Computed values

bismuth selenoiodide in P3m1 by r2SCAN with spin-orbit coupling => r2SCAN+SOC band gap 0.58 eV; vs observed: BiSeI (Pnma): band gap 1.3 eV (experimental value quoted from Springer Materials)